Formula  Symmetry  System  Functional  Remark  Ionisation energy [eV]  expt.
rhombohedral NaNbO3(11-20)  #161  8.2 Å thick layer  PBE0@PBE  -  8.73  -
1T-PtSe2  P-3m1  sheet, 2 layers  rev-vdW-DF2  -  5.14  -
GaAlPSb  R3m  (11-20) surface, 8.2 Å film  DFT (PBE)  -  4.87  -
B2Te5(100)  #87  7.6 Å thick layer  PBEsol+D3(BJ)  -  4.67  -
InGaAl2P4(010)  #8  3.9 Å thick layer  DFT (PBEsol)  -  5.78  -
Cd3SeS2  Imm2  (100) surface, 4.2 Å film  HSE06@PBE  -  6.52  -
Al2CO(11-20)  #187  8.6 Å thick layer  HSEsol  -  5.76  -
vacancy-ordered double perovskite Cs2PtBr6  Fm-3m  (110) surface, 11.7 Å film  DFT (r2SCAN)  -  6.60  -
LiBiO3(11-20)  #167  10.9 Å thick layer  HSE06@PBE  -  8.72  -
In4GaAs4Sb(11-20)  #160  4.3 Å thick layer  DFT (PBE)  -  5.04  -
Hf3Se5S  -  Te on the S site (TeS) in a sheet, substituted fraction x = 1/4  DFT (PBEsol)  -  5.47  -
Si(110)  -  slab thickness 17.4 Å, H-passivated  hybrid DFT (HSE06)  -  5.04  -
SnPb3O4  #107  isolated sheet, 2 layers thick  rev-vdW-DF2  doubtful  4.96  -
Sn3Se2S4  #2  isolated sheet, 2 layers thick  PBE+D3(BJ)  -  6.40  -
alpha-CsCl  Pm-3m  (110) surface, 14.4 Å film  DFT (PBEsol)  -  5.45  CsCl (Pm-3m): ionisation energy 7.71 eV (photoelectric threshold)
InI  -  (010) surface slab, ~12 Å thick  DFT (PBE)  -  4.41  -
GeSe  -  sheet  revTPSS  -  4.32  -
MoSi3C4(11-20)  #156  6.2 Å thick layer  rev-vdW-DF2  -  5.06  -
Tl2O  -  N on the O site (NO) in a sheet, substituted fraction x = 1/12  DFT (LDA)  -  4.70  -
akimotoite (MgSiO3)  #148  (10-11)-oriented surface, 3.9 Å thick layer  DFT (PBE)  -  5.18  -
VTiO4(010)  #65  6.5 Å thick layer  DFT (PBE)  -  5.36  -
rock-salt LiH(001)  -  4.0 Å thick layer  RPBE  -  4.09  -
rutile (TiO2)  -  (100)-oriented surface, 9.3 Å thick layer  WC  -  7.70  TiO2 (P42/mnm): ionisation energy 8 eV ((110) face)
PbZnO2  P21/m  (010) surface, 12.9 Å film  DFT (PBEsol)  doubtful: the cells may differ in a second way, such as a distortion that only some of them made, so their differences needn't come from the stated change  4.95  -